MgCdHg$_2$S$_4$ (space group I$\bar{4}$2m); GGA-PBEsol (remark: without LO-TO splitting); top optical phonon 332 cm⁻¹
RhPt$_2$Al$_4$ (space group R$\bar{3}$m); GGA-PBEsol (remark: without LO-TO splitting); top optical phonon 356 cm⁻¹
NiAgCu$_2$ (space group P2/m); GGA-PBEsol (remark: without LO-TO splitting); top optical phonon 274 cm⁻¹
epsilon-FeSi (space group P2$_1$3); r²SCAN (remark: without LO-TO splitting); top optical phonon 489 cm⁻¹ [experiment: highest zone-centre phonon 454 cm⁻¹ (cubic B20, single crystal, 4 K, far-infrared reflectivity)]